Computed values

Compound; Symmetry; System; Functional; Remark; net magnetic moment μ [Bohr magnetons per atom]; measured
hexagonal Al3CrLa2(10-10) slab; P63/mmc; thickness t = 4.9 Å; HSE06 hybrid DFT; -; 0.50; -
monoclinic Ir5Co3Ru4; C2; -; r2SCAN+rVV10; -; 0.37; -
hexagonal PdCo3; P-6m2; -; optPBE-vdW; -; 1.31; -
hexagonal Rh2Cr(10-10) slab; P63/mmc; thickness t = 6.9 Å; GGA-PBEsol; doubtful; 0.18; -
trigonal PdCo(10-10) slab; P-3m1; thickness t = 4.6 Å; GGA-PBEsol; -; 1.02; -
trigonal Cd2EuSb2; P-3m1; -; PBEsol+SOC; -; 1.39; saturation moment per atom 1.4 μB (trigonal, single crystal, in a saturating field, 2 K, isothermal magnetisation)
RhFe2Zr3; -; (110)-cut slab, t_film ≈ 9 Å, surface ∥ parent {110}_cubic; HSE06 hybrid DFT; -; 0.34; -
orthorhombic AlCo3Mn2(100) slab; Cmmm; thickness t = 7.9 Å; DFT-LDA; -; 1.46; -
CrIr; P-6m2; (11-20) surface, 4.0 Å film; r2SCAN+rVV10; doubtful: the cells may be in different spin or electronic states, so their differences needn't come from the stated change; 2.05; -
Mn3N2; R-3c; (0001) surface, 6.8 Å film; r2SCAN meta-GGA; -; 1.48; -
orthorhombic CoFe2Mn(110) slab; Pmm2; thickness t = 7.9 Å; HSE06 hybrid DFT; -; 2.94; -
Ti2Ag3; P4/nmm; (100) surface, 8.3 Å film; r2SCAN meta-GGA; -; 0.41; -
trigonal Ga2Fe2S5; P-3m1; isolated sheet, 2 layers thick; r2SCAN meta-GGA; not the ground state; 0.89; -
rock-salt CrN; Fm-3m; -; LDA (VWN); not the ground state; 0.74; -
tetragonal PtCoIr2; P4mm; -; GGA-PBEsol; doubtful; 0.34; -
tetragonal Sn4MnTe5(110) slab; I4; thickness t = 20.7 Å; EV93; not the ground state; 0.50; -